First-principles data

Formula	Symmetry	expt.	Functional	Remark	Result
Tl2CuInF6	Fm-3m	-	HSE06 hybrid DFT	-	calculated smallest direct band-gap energy E$_{g}$,dir 2.21 eV; calculated E$_{g}$^SOC 2.05 eV; calculated direct band gap with SOC 2.05 eV
monoclinic C$_{16}$H$_{15}$NOS	Cc	-	HSE06 hybrid DFT	-	calculated smallest direct band-gap energy E$_{g}$,dir 4.65 eV; calculated E$_{g}$^SOC 4.62 eV
monoclinic PbS	P2$_{1}$/m	PbS (NaCl type, Fm-3m): band gap = 0.42 eV (300 K, direct); PbS (rocksalt, Fm-3m): smallest direct gap = 0.41 eV (300 K)	HSE06 hybrid DFT	-	calculated smallest direct band-gap energy E$_{g}$,dir 1.36 eV; calculated E$_{g}$^SOC 1.12 eV; calculated direct band gap with SOC 1.23 eV
monoclinic SrPbSiS$_{4}$	P2$_{1}$/m	-	HSE06 hybrid DFT	-	calculated smallest direct band-gap energy E$_{g}$,dir 3.09 eV; calculated E$_{g}$^SOC 2.65 eV; calculated direct band gap with SOC 2.73 eV
orthorhombic CsCuMgF$_{6}$	Imma	-	HSE06 hybrid DFT	-	calculated smallest direct band-gap energy E$_{g}$,dir 3.62 eV
monoclinic Sr$_{2}$CaRuO$_{6}$	P2$_{1}$/c	-	HSE06 hybrid DFT	-	calculated smallest direct band-gap energy E$_{g}$,dir 1.25 eV
monoclinic LaErS$_{3}$	P2$_{1}$/m	LaErS3 (Pnma): band gap = 1.6 eV (diffuse reflectance)	HSE06 hybrid DFT	4f levels left out	calculated smallest direct band-gap energy E$_{g}$,dir 1.48 eV
triclinic C$_{13}$H$_{13}$N$_{4}$O$_{7}$P	P-1	-	r²SCAN+rVV10	-	calculated smallest direct band-gap energy E$_{g}$,dir 1.79 eV
rhombohedral BaB$_{2}$S$_{4}$	R-3c	-	HSE06 hybrid DFT	-	calculated smallest direct band-gap energy E$_{g}$,dir 3.97 eV; calculated E$_{g}$^SOC 3.89 eV
trigonal PbRhIO$_{6}$	P312	-	HSE06 hybrid DFT	-	calculated smallest direct band-gap energy E$_{g}$,dir 2.94 eV; calculated E$_{g}$^SOC 2.12 eV; calculated direct band gap with SOC 2.60 eV
orthorhombic Ca$_{2}$FeAlO$_{5}$	Ima2	-	HSE06 hybrid DFT	-	calculated smallest direct band-gap energy E$_{g}$,dir 3.35 eV
trigonal Zn$_{4}$MnSe$_{5}$	P3m1	-	HSE06 hybrid DFT	-	calculated smallest direct band-gap energy E$_{g}$,dir 2.34 eV
Ca3Sm2UP6	C2/m	-	HSE06 hybrid DFT	4f levels left out	calculated smallest direct band-gap energy E$_{g}$,dir 1.31 eV
cubic CoRh$_{5}$S$_{8}$	F-43m	-	HSE06 hybrid DFT	-	calculated smallest direct band-gap energy E$_{g}$,dir 1.08 eV
C2H8Cl3CuN	C2/c	-	HSE06 hybrid DFT	-	calculated smallest direct band-gap energy E$_{g}$,dir 2.88 eV
monoclinic CaMo(BO$_{3}$)$_{2}$	C2/c	-	r²SCAN+U	-	calculated smallest direct band-gap energy E$_{g}$,dir 1.86 eV
RbPb2LaCl8	Pmmm	-	HSE06 hybrid DFT	-	calculated smallest direct band-gap energy E$_{g}$,dir 4.37 eV; calculated E$_{g}$^SOC 3.90 eV; calculated direct band gap with SOC 3.90 eV
tetragonal NaCdZn$_{2}$F$_{8}$	I-4	-	HSE06 hybrid DFT	-	calculated smallest direct band-gap energy E$_{g}$,dir 0.28 eV
monoclinic Na2PbHfTe4	P2/m	-	HSE06 hybrid DFT	-	calculated smallest direct band-gap energy E$_{g}$,dir 0.89 eV; calculated E$_{g}$^SOC 0.61 eV; calculated direct band gap with SOC 0.75 eV
triclinic LaMnGeO$_{5}$	P-1	-	HSE06 hybrid DFT	-	calculated smallest direct band-gap energy E$_{g}$,dir 3.02 eV
C14H26MnO20S2	P-1	-	r²SCAN+U+rVV10	-	calculated smallest direct band-gap energy E$_{g}$,dir 2.53 eV
rhombohedral Tl$_{2}$MgHfO$_{6}$	R3	-	HSE06 hybrid DFT	-	calculated smallest direct band-gap energy E$_{g}$,dir 2.35 eV; calculated E$_{g}$^SOC 2.33 eV; calculated direct band gap with SOC 2.33 eV
monoclinic C$_{13}$H$_{11}$N	Pc	-	HSE06 hybrid DFT	-	calculated smallest direct band-gap energy E$_{g}$,dir 3.08 eV; calculated E$_{g}$^SOC 3.08 eV
orthorhombic Ag$_{3}$NbTe$_{2}$Se$_{2}$	Cmm2	-	HSE06 hybrid DFT	-	calculated smallest direct band-gap energy E$_{g}$,dir 2.20 eV; calculated E$_{g}$^SOC 1.61 eV; calculated direct band gap with SOC 2.16 eV
triclinic V$_{3}$OF$_{11}$	P-1	-	HSE06 hybrid DFT	-	calculated smallest direct band-gap energy E$_{g}$,dir 3.54 eV
orthorhombic In$_{3}$Te$_{3}$I	Pnma	-	r²SCAN+rVV10	-	calculated smallest direct band-gap energy E$_{g}$,dir 1.67 eV; calculated E$_{g}$^SOC 1.49 eV
monoclinic Ba$_{3}$Al$_{2}$P$_{4}$	C2/c	-	HSE06 hybrid DFT	-	calculated smallest direct band-gap energy E$_{g}$,dir 1.76 eV; calculated E$_{g}$^SOC 1.76 eV
monoclinic Tl$_{4}$ScBr$_{7}$	C2/m	-	HSE06 hybrid DFT	-	calculated smallest direct band-gap energy E$_{g}$,dir 3.28 eV; calculated E$_{g}$^SOC 3.04 eV; calculated direct band gap with SOC 3.24 eV
monoclinic Sr$_{2}$BiAmO$_{6}$	P2$_{1}$/c	-	HSE06 hybrid DFT	-	calculated smallest direct band-gap energy E$_{g}$,dir 1.52 eV
schafarzikite-type ZnSb$_{2}$O$_{4}$	-	-	GW (G₀W₀@r²SCAN)	-	calculated smallest direct band-gap energy E$_{g}$,dir 4.36 eV; Z(VBM) 0.78; quasiparticle weight at the conduction band minimum 0.81; calculated E$_{g}$^SOC 4.34 eV; calculated direct band gap with SOC 4.34 eV
monoclinic Rb$_{2}$AgBiF$_{6}$	P2$_{1}$/c	-	r2SCAN meta-GGA	-	calculated smallest direct band-gap energy E$_{g}$,dir 3.77 eV; calculated E$_{g}$^SOC 2.80 eV
trigonal CsCuZnF$_{6}$	P312	-	HSE06 hybrid DFT	-	calculated smallest direct band-gap energy E$_{g}$,dir 3.78 eV